We ran DFT-PBE on In2GaP2As (Imm2, #44) ((001) plane strained biaxially by -0.75%) and found that its maximum distance from In to its first-shell neighbors is 2.634 Å and its strain component in the direction normal to (001) is 0.728 %. We ran PET-OMat-S (machine-learned potential) on PdNiSn2 (Pmn21, #31) and found that its lowest zone-center optical phonon frequency (negative if imaginary) is 72.64 cm-1. We ran PBE+D3(BJ) on Sb2S3 (R-3m) and found that its lowest zone-center optical phonon frequency (negative if imaginary) is 55.95 cm-1. When ordered W0.5Mo0.5Al5 (P312, #149) (under 8 GPa) is calculated with DFT-PBE, the mean atomic volume is 15 Å³ per atom. We ran DFT-PBE on MnPdCuGe (I41/amd, #141) and found that its largest atomic spin magnetic moment is 3.090 μB. When a sheet of WMoS4 is calculated with r²SCAN+SOC, the calculated minimum vertical band gap is 1.660 eV. We ran WC on RuNi (P4/mmm, #123) (under +1.5% shear between [001] and [100]) and found that its DOS within ~0.2 eV of EF is 1.377 states/eV per atom, its avg. Fermi velocity vF is 3.697 10⁵ m/s, its strain energy per atom is 1.608 meV atom⁻¹ and its shear stress is 2.863 GPa. We ran TASK on defect chalcopyrite cadmium thioaluminate (I-4, #82) and found that its electron effective mass is 0.35 m_e. When ordered Cd0.25Zn0.75S0.75Te0.25 (P3m1, #156) is calculated with Stillinger-Weber (force field), the mean atomic volume is 23 Å³ per atom. When SrMg2As2 (P-3m1) is calculated with DFT-HSE06, the calculated minimum vertical band gap is 2.322 eV. When ordered Cd0.5Zn0.5Se (R3m, #160) is calculated with PBEsol+D3, the lowest zone-center optical phonon frequency (negative if imaginary) is 37.69 cm-1. When MgSnSe2 (P4/nmm, #129) is calculated with r²SCAN+rVV10, the ΔEf is -0.7 eV/atom. When M'-YTaO4 (P2/c) (-2.4% biaxial strain in the (001) plane) is calculated with HSE06@PBE, the calculated electronic band gap is 5.9 eV. When YTaO4 (P2/c) is measured, the optical gap is 5.1 eV (at an unstated temperature, from absorption and luminescence, on a powder). When AuAg (R-3m, #166) (starting model isostructural with CuPt) is calculated with SCAN (remark: doubtful: it includes the strain energy of another functional's geometry), the ΔEf is -0.1 eV/atom. Experiment gives Ag0.5Au0.5 (alloy, Fm-3m) a formation enthalpy of -0.95 kcal/mol (solid solution). We ran DFT-r2SCAN on InSb (indium antimonide) (Pa-3, #205) and found that its calculated electronic band gap is 0.0 eV. Experiment gives InSb (zincblende, F-43m) a band gap of 0.18 eV (298 K). We ran DFT-PBEsol on ordered EuS0.5Te0.5 (R-3m, #166) and found that its total magnetic moment per atom is 3.5 μB/atom. We ran DFT-r2SCAN on ordered In0.5Ga0.5Te (I222, #23) (under 3 GPa) and found that its cell length a is 6.852 Å, its b-axis lattice constant is 8.065 Å, its lattice parameter c is 8.123 Å, its volumetric mass density is 6.507 g/cm^3, its average nearest-neighbor distance ⟨dNN⟩ is 2.842 Å and its smallest first-neighbour distance of gallium is 2.644 Å. We ran PET-OMAD-S (machine-learned potential) on ordered Sr0.5Ba0.5HfO3 (P4/mmm, #123) (uniaxially strained by -1% along [110]) and found that its mean atomic volume is 14 Å³ per atom. We ran MACE-MPA-0 (machine-learned potential) on Sr2PbTiO6 (P4/mmm, #123) and found that its lowest zone-center optical phonon frequency (negative if imaginary) is -236.4 cm-1. We ran SevenNet-0 (machine-learned potential) on Co5Ge2Si3 (P4/mmm) (+1.5% biaxial strain in the (001) plane) and found that its strain energy per atom is 3.484 meV atom⁻¹ and its mean in-plane stress σ∥ (positive = tensile) is 3.324 GPa. When SnSc2Te4 (R-3m, #166) (cell parameters taken from GeSc2Te4) is calculated with rev-vdW-DF2 (remark: doubtful: the gap is so narrow that the bands may be inverted), the electron effective mass is 0.98 m_e. We ran DFT-PBEsol on In7P5As2 (C2) (C2 order with 48% unlike pairs) and found that its calculated minimum vertical band gap is 0.284 eV. We ran DFT-PBE on huntite-type LaSc3B4O12 and found that its calculated minimum vertical band gap is 4.351 eV. We ran DFT (LDA) on CsSnIBr2 perovskite (P4/mmm, #123) (uniaxially strained by +1% along [110]) and found that its mean atomic volume is 40 Å³ per atom. We ran CHGNet 0.3.0 (machine-learned potential) on CuMnO2 (P-1, #2) (under 1.5 GPa) and found that its mean atomic volume is 12 Å³ per atom. In experiments on CuMnO2 (C2/m) at ambient pressure, the volume is 11.38 Å³/atom (diffraction). When RuIrCu2Al5 (Pmm2, #25) is calculated with PET-OMat-S (machine-learned potential), the mean atomic volume is 17 Å³ per atom. We ran rigid-ion Morse (force field) on Ba3ZrTi2O9 (Pmm2, #25) (under 5 GPa) (remark: doubtful) and found that its mean atomic volume is 13 Å³ per atom. We ran MACE-MPA-0 (machine-learned potential) on LaAlO3 (lanthanum aluminate) (I4/mcm, #140) and found that its mean atomic volume is 11 Å³ per atom. In the lab, LaAlO3 (Pm-3m) shows a volume of 11.11 Å³/atom (diffraction). When NiAl2 (P-3m1) (-0.8% uniaxial strain along [0001]) is calculated with rev-vdW-DF2, the mean atomic volume is 14 Å³ per atom. We ran DFT-PBE on TaNiAs (Pnma) and found that its cell length a is 6.331 Å, its b-axis lattice constant is 3.696 Å and its lattice parameter c is 7.347 Å. When CdSnZnO3 (P4mm) is calculated with PBEsol+D3(BJ) (remark: doubtful: the gap is so narrow that the bands may be inverted), the harmonic average of the effective mass of holes over crystal directions is 0.837 m_e. When ordered SnHf0.5Ti0.5O3 (I4mm, #107) is calculated with DFT-PBEsol, the calculated electronic band gap is 1.4 eV.